DFT results

Crystal	Symmetry	Case	experiment	Method	Result
SnGe	F-43m	Sb substituting for Sn, 1 in 16	-	PBE	density of states N(E) averaged over approximately EF ± 0.4 eV 0.132 states/eV per atom
Ge3 Si2 Sn1	Imm2	(010)-oriented surface, 18.4-Å-thick slab passivated with hydrogen	-	PBE	ionization potential 4.2 eV
Al1 Cu1 I4	C2/m	-	-	PBE+D3(BJ)	compression modulus 20 GPa
molybdenum trioxide	P4/nmm	-	MoO3 (Pnma): volume = 12.68 Å³/atom (diffraction)	PBEsol	volume 14 A^3/atom
NiAs-type CrTe	P63/mmc	(11-20) surface, 6.2 Å film	-	PBE	E_surf 0.5 J/m²
Mg4 Se3 Te1	R3m	Br_Se (site 1 of 3), -3% biaxial strain in the (0001) plane (indexed on the ordered cell), 1 in 12	-	r2SCAN	computed largest spacing between adjacent energy levels near the Fermi level 1.626 eV; computed energy gap between occupied and unoccupied states 0.000 eV
As1 In5 P4	R3m	-	-	PET-OMat-S (machine-learned potential)	Hill shear modulus 29.80 GPa; Young's modulus (Voigt–Reuss–Hill average) 75.90 GPa; C11 101.7 GPa; C12 36.65 GPa; C13 29.11 GPa; C33 109.3 GPa
Ga1 Se1 Te1 Tl1	R3m	-	-	r2SCAN+D3(BJ)	volume 30 A^3/atom
Pb4 Se3 Te1	Pm-3m	-	-	PBEsol	computed energy gap between occupied and unoccupied states 0.036 eV
FeB-type titanium monosilicide	Pnma	(010)-oriented surface, film 5.4 angstroms in thickness	-	PBEsol	⟨dNN⟩ 2.437 Å; film thickness (nucleus to nucleus) 3.869 Å; smallest interatomic separation 2.368 Å
CoFe	R-3m	Cu substituting for Fe, 1 in 16	-	PBEsol	lattice parameter a 2.491 Å; lattice constant c 12.08 Å; average nearest-neighbor distance at the 12-coordinate dopant site 2.476 Å; change in cell volume per atom -0.192 %
O4 Ti1 V1	P-42_1m	Sb_V, 1/4 substitution	-	r2SCAN	density of states N(E) averaged over approximately EF ± 0.4 eV 0.200 states/eV per atom; spin polarization near EF 99.32 %; total magnetic moment per cell 4 μB; maximum site-projected spin moment 1.383 μB
Ge1 Mo1 Si1	I4mm	(110)-oriented surface, film 6.8 angstroms in thickness	-	PBE	work function φ 4.3 eV
Al1 Ga2 In2 P5	R3m	-	-	PBE	compression modulus 69 GPa
Se11 Te1	C2	-	-	PET-OMat-S+D3(BJ) (machine-learned potential)	isotropic aggregate VS 1.658 km/s; θD from elastic constants 185.8 K
Ta	Im-3m	neutral Ta interstitial, 32-atom cell, from the pure elements	-	spline MEAM (force field)	ΔEf 8.4 eV